First-principles data

According to MACE-MPA-0 (machine-learned potential), ScGa<sub>2</sub>N<sub>3</sub> (Amm2) has a V/N of 12 Å^3/atom. According to MACE-MPA-0 (machine-learned potential), Fe<sub>3</sub>Rh<sub>2</sub>PdNi<sub>6</sub> (Pmm2) has a lowest optical-branch frequency at the BZ center (negative for an imaginary mode) of 95.28 cm-1. At the MACE-MPA-0 (machine-learned potential) level, Sc<sub>4</sub>Al<sub>3</sub>Ge (Pmm2) shows a bulk modulus of 70 GPa. In the lab, KrF2 (P42/mnm) at ambient pressure shows a = 4.585, c = 5.827 Å (193 K). In the lab, KrF2 (tetragonal) at ambient pressure shows a density of 3.24 g/cm³ (298 K). According to HSE06+D3, β-krypton difluoride (at 8 GPa) has a cell parameter a of 4.262 Å, a cell length c of 5.251 Å, a volumetric mass density of 4.241 g/cm³, an average nearest-neighbour interatomic distance of 1.853 Å, a shortest bond length from Kr to its first coordination sphere of 1.853 Å and a longest Kr–X distance (X = first-shell neighbor) of 1.853 Å. According to r2SCAN, LaCo (P63/mmc) (+1% biaxial strain in the (0001) plane, other dimensions held) (remark: doubtful) has a net magnetization of 0.3 μB per atom. At the HSEsol level, La<sub>4</sub>Ni<sub>3</sub>PtO<sub>10</sub> (P-1) (-1% biaxial strain in the (001) plane) shows a highest spin moment of any atom of 1.708 μB. At the OFR2 level, Ba3LaZn4 (P4/mmm) (remark: doubtful: it includes the strain energy of another functional's geometry) shows a heat of formation of -0.2 eV per atom. According to LDA, AuIn<sub>2</sub>SnBi (P3m1) (+3% biaxial strain in the (0001) plane) (remark: doubtful) has a strain energy of 8.731 meV/atom. According to r2SCAN, NiPtBi<sub>3</sub> (P2<sub>1</sub>/m) (at 4 GPa) has a V/N of 22 Å^3/atom. According to r2SCAN, Ga<sub>4</sub>N<sub>3</sub>P (R3m) (at 6 GPa) has a cell parameter a of 3.295 Å, a cell length c of 32.90 Å, a volumetric mass density of 5.665 g/cm³, an average nearest-neighbour interatomic distance of 1.974 Å, a shortest bond length from N to its first coordination sphere of 1.927 Å and a longest N–X distance (X = first-shell neighbor) of 1.992 Å. At the PBEsol level, Mg2Hg3S2Te3 (R3m) shows a heat of formation of -0.5 eV per atom. According to PET-OMat-S (machine-learned potential), Mo<sub>5</sub>Al<sub>3</sub> (I4/mcm) (at 4 GPa) has a V/N of 15 Å^3/atom.